DFT results

With PET-MAD-S 1.6 (machine-learned potential), we obtain for In2Ag12AlGa (I4/mmm) a compression modulus of 78 GPa. Calculations on CaMgY$_{2}$ (P4/mmm) with PBEsol yield a compression modulus of 33 GPa. Calculations on La6AlTe2 (P-62m) with PBEsol yield a compression modulus of 52 GPa. Calculations on NaAg3ZrSe2S2 (Cmm2) with GAM yield a compression modulus of 22 GPa. Calculations on CoCu$_{5}$ (Pm) with PBEsol yield a compression modulus of 176 GPa. Calculations on Sc$_{4}$Al$_{2}$As$_{5}$Se (P1) with r2SCAN yield a compression modulus of 77 GPa. Calculations on HfNbCoSi$_{2}$ (C2/m) with MACE-MPA-0 (machine-learned potential) yield a compression modulus of 190 GPa. Calculations on KH (Fm$\bar{3}$m) with r²SCAN+D3(BJ) yield a compression modulus of 16 GPa. As measured, KH (Fm-3m) has a bulk modulus of 15.6 GPa (powder, high-pressure X-ray diffraction). With r2SCAN, we obtain for ordered Tl$_{2}$S$_{0.5}$Te$_{0.25}$Se$_{0.25}$ (P$\bar{1}$) a compression modulus of 16 GPa. Calculations on ordered Sc$_{0.5}$In$_{0.125}$Al$_{0.375}$N (R3m) with MACE-MPA-0 (machine-learned potential) yield a compression modulus of 215 GPa. Calculations on ordered ZnAl$_{0.5}$Ga$_{1.5}$Se$_{2}$S$_{2}$ (P222) with PBEsol yield a compression modulus of 52 GPa. With PET-OMAD-S (machine-learned potential), we obtain for TlInCuCl2Br2 (Cmcm) a compression modulus of 31 GPa. With PET-OMAD-S (machine-learned potential), we obtain for Cu$_{2}$Au$_{3}$Sn (P1) a compression modulus of 122 GPa. With PET-OMat-S (machine-learned potential), we obtain for SbAsP$_{6}$ (R3) a compression modulus of 32 GPa. With vdW-DF2, we obtain for KAgSe (P4/nmm) a compression modulus of 26 GPa. With PBEsol, we obtain for Hf3MnN (Cmcm) a compression modulus of 188 GPa. Calculations on Co$_{3}$AgPd$_{2}$Sb$_{6}$ (R$\bar{3}$) with PET-OMat-S (machine-learned potential) yield a compression modulus of 97 GPa. Calculations on Ti$_{7}$Mn$_{2}$ (C2/m) with PBEsol yield a compression modulus of 137 GPa. Calculations on Zr$_{2}$TiSi$_{2}$ (P4/mbm) with PET-OMAD-S (machine-learned potential) yield a compression modulus of 129 GPa. With PBEsol, we obtain for NbRuAl$_{2}$ (P4/mmm) a compression modulus of 178 GPa. With r2SCAN, we obtain for ordered LuSe$_{0.5}$S$_{0.5}$ (P4/mmm) a compression modulus of 101 GPa. With MACE-MPA-0 (machine-learned potential), we obtain for In$_{2}$Ga$_{4}$PAs$_{5}$ (P3m1) a compression modulus of 59 GPa. Calculations on K$_{2}$NiCl$_{5}$ (I4mm) with SevenNet-l3i5+D3(BJ) (machine-learned potential) yield a compression modulus of 17 GPa. Calculations on TiNi$_{2}$Si$_{6}$ (P$\bar{3}$m1) with PBEsol yield a compression modulus of 147 GPa. Calculations on MgMoO$_{4}$ (C2/c) with rVV10 yield a compression modulus of 59 GPa. With PBEsol, we obtain for Hf$_{4}$NiGe$_{4}$ (C2/m) a compression modulus of 153 GPa. Calculations on MgLa$_{4}$Cu (P4/mmm) with PBEsol yield a compression modulus of 30 GPa. Calculations on CoAuSn$_{4}$ (P4/mmm) with PBEsol yield a compression modulus of 89 GPa. Calculations on Mo3TeSSe4 (#8) with GFN1-xTB (tight binding) (remark: doubtful: it relaxed to a cell whose proportions differ from the given one's by over 8%) yield a compression modulus of 56 GPa. With LDA, we obtain for Rb$_{2}$AgBr$_{3}$Cl (Amm2) a compression modulus of 16 GPa. With PET-OMat-S (machine-learned potential), we obtain for NbMo$_{3}$Cu$_{2}$Al$_{6}$ (P3m1) a compression modulus of 151 GPa. Calculations on Pd$_{2}$Ni$_{3}$ (Pm) with MACE-MPA-0 (machine-learned potential) yield a compression modulus of 181 GPa.